At the DFT (PBEsol) level, thallium bismuth selenide (space group R3̄m, rhombohedral) (+2% biaxial strain in the (0001) plane, other dimensions held) shows a mean distance to the nearest neighbour of 3.041 Å, a shortest distance from Se to its first shell of neighbours of 2.976 Å and a longest distance from Se to its first shell of neighbours of 3.234 Å.

According to PET-OMAD-S (machine-learned potential), TaNbN₂ (space group P4/mmm, tetragonal) has a shear modulus (Hill average) of 154.5 GPa, a Young's modulus (Hill average) of 404.3 GPa, an elastic constant C11 of 533.4 GPa, an elastic constant C12 of 336.4 GPa, an elastic constant C13 of 178.3 GPa and an elastic constant C33 of 712.2 GPa.

According to DFT (PBE), Ga₂CO (space group P3m1, trigonal) (at 5 GPa) has a calculated band gap of 0.00 eV.

At the DFT (PBE) level, ilmenite-type magnesium metagermanate (at 3 GPa) shows a calculated band gap of 4.10 eV. As measured, MgGeO3 (Pbca) at ambient pressure has an optical gap of 5.68 eV (polycrystal, 295 K, diffuse reflectance).

At the DFT (PBEsol) level, SnSi₁₁ (space group P3m1, trigonal) shows a density of 2.812 g/cm³, a mean distance to the nearest neighbour of 2.375 Å, a lattice constant a of 3.884 Å, a lattice constant c of 19.33 Å and a mean distance from the Sn site to its 4 nearest neighbours of 2.519 Å.

According to DFT (PBEsol), AlInN₂ (space group P4̄m2, tetragonal) (on the lattice of ScInN2) has a lowest optical phonon at the zone centre (negative if imaginary) of 194.8 cm⁻¹.

At the DFT (PBE) level, MgZnO₂ (space group R3̄m, rhombohedral) (+2.25% biaxial strain in the (0001) plane, other dimensions held) shows a mean distance to the nearest neighbour of 2.170 Å, a shortest distance from Zn to its first shell of neighbours of 2.190 Å and a longest distance from Zn to its first shell of neighbours of 2.201 Å.

At the DFT (PBEsol) level, Ba₂HfTiO₆ (space group Fm3̄m, cubic) shows a density of 7.372 g/cm³, a mean distance to the nearest neighbour of 2.173 Å, a lattice constant a of 8.133 Å and a mean distance from the Hf site to its 6 nearest neighbours of 2.081 Å.

According to DFT (PBE), Mg₃ZnO₄ (space group Pm3̄m, cubic) (-4.5% uniaxial strain along [111], other dimensions held) (remark: doubtful) has a hole mass (harmonic mean over directions) of 0.943 m_e.

At the PET-MAD-S 1.6 (machine-learned potential) level, Ag₂ClBr (space group Imma, orthorhombic) (+1.2% biaxial strain in the (001) plane) shows an energy relative to the unstrained cell of 0.589 meV/atom and a mean in-plane stress, positive in tension of 0.369 GPa.

At the SevenNet-l3i5 (machine-learned potential) level, Ta₂MoOs (space group Fm3̄m, cubic) (remark: without LO-TO splitting) shows a top optical phonon of 146 cm-1.

At the GFN1-xTB (tight binding) level, GaB5N3P3 (space group P3m1) shows a volume of 10.2 Å³/atom.

According to DFT (PBE), K4Na4SiGe3As8 (space group C2) (-3.6% biaxial strain in the (001) plane) has a mean electron mass of 1.06 m_e.

According to DFT (PBE), WMoSe₂Te₂ (space group Imm2, orthorhombic) (+2% uniaxial strain along [001]) has a hole mass (harmonic mean over directions) of 1.061 m_e.

According to MACE-MPA-0 (machine-learned potential), Co₂NiSi₆ (space group C2/m, monoclinic) (C2/m order) has a volume of 13.1 Å³/atom.

At the DFT (PBE) level, LaIn₂Sn (space group P4/mmm, tetragonal) (+1.5% biaxial strain in the (110) plane) shows an energy relative to the unstrained cell of 3.553 meV/atom and a mean in-plane stress, positive in tension of 1.372 GPa.